Crystal  Symmetry  System  Theory  Remark  Highest optical phonon frequency at Γ [1/cm]  lab value
rhombohedral As2Ga5N3  R3m  -  PET-OMat-S (machine-learned potential)  without LO-TO splitting  605  -
BaMg2As2O8  R-3  -  PET-OMat-S+D3(BJ) (machine-learned potential)  without LO-TO splitting  876  -
pyrite-type O2Sn  Pa-3  +0.75% [110]/[001] shear strain  PET-MAD-S 1.6 (machine-learned potential)  without LO-TO splitting  662  unstrained O2Sn (rutile (cassiterite), P42/mnm): highest zone-centre phonon = 773 cm⁻¹ (Raman)
tetragonal ordered MgS0.2Se0.8  I4/mmm  -  DFT-PBEsol  without LO-TO splitting  317  -
trigonal BrO6PdRb  P312  -  DFT-r2SCAN  without LO-TO splitting  668  -
tetragonal CaGePtSi2  I4mm  -  DFT-r2SCAN  without LO-TO splitting  342  -
MgCuZnCdSe4  I-4  at 4 GPa  DFT-r2SCAN  without LO-TO splitting  311  -
HfNb  Fd-3m  -  DFT-r2SCAN  without LO-TO splitting  163  -